rev-vdW-DF2 predicts that Co2SiO4 in Pnma has a μ_spin(Co) of 2.43 Bohr magnetons. Measurements on Co2SiO4 (Pnma) find an ordered moment of 3.35 μB (single crystal, for Co, 2.5 K, Co2 (4c) site, neutron diffraction).

revPBE predicts that cubic cobalt(II) oxide in Fm-3m, cubic has a μ_spin(Co) of 2.38 Bohr magnetons. Experimentally, it has an ordered moment of 3.8 μB (NaCl type, for Co, extrapolated to 0 K).

revPBE gives Heusler Co2FeGe in Fm-3m a μ_spin(Co) of 1.44 Bohr magnetons and a μ_spin(Fe) of 2.93 Bohr magnetons. As measured, it has an ordered moment of 2.56 μB (for Fe, 5 K, powder neutron diffraction).

MS2 predicts that Co2FeGa in Fm-3m has a μ_spin(Co) of 1.25 Bohr magnetons and a μ_spin(Fe) of 2.75 Bohr magnetons.

r2SCAN+D4 gives Sr2Co2O5 in Ima2, orthorhombic a μ_spin(Co) of 2.70 Bohr magnetons and a μ_spin(O) of 0.30 Bohr magnetons. In the lab, it shows an ordered moment of 3.12 μB (for Co, give or take 0.13, the larger of two, on the octahedral site, at 10 K, by neutron diffraction, on a powder).

RPBE gives LuCoC2 in Amm2, orthorhombic a μ_spin(Co) of 0.00 Bohr magnetons.

LDA predicts that Co2B (dicobalt boride) in I4/mcm, tetragonal has a μ_spin(Co) of 0.78 Bohr magnetons. Experiment gives Co2B (I4/mcm) an ordered moment of 0.81 μB (single crystal, for Co, magnetometry).

r2SCAN0 predicts that Ba2CoWO6 in Fm-3m, cubic has a μ_spin(Co) of 2.69 Bohr magnetons. Measurements on Ba2CoWO6 (Fm-3m) find an ordered moment of 2 μB (cubic double perovskite, rock-salt ordered, powder, for Co, 2 K, neutron diffraction).

HSE06 gives columbite cobalt niobate a μ_spin(Co) of 2.63 Bohr magnetons.

rev-vdW-DF2 predicts that CoGa3 in P42/mnm, tetragonal has a μ_spin(Co) of 0.00 Bohr magnetons.

B3LYP predicts that CoFe2O4 (cobalt ferrite) in Imma, orthorhombic has a μ_spin(Co) of 2.55 Bohr magnetons and a μ_spin(Fe) of 3.94 Bohr magnetons.

vdW-DF2 predicts that CoPS3 (cobalt phosphorus trisulfide) in C2/m, monoclinic has a μ_spin(Co) of 1.00 Bohr magnetons. In experiments on it, the ordered moment is 3.5 μB (monoclinic layered, single crystal, for Co, 10 K, single-crystal neutron diffraction).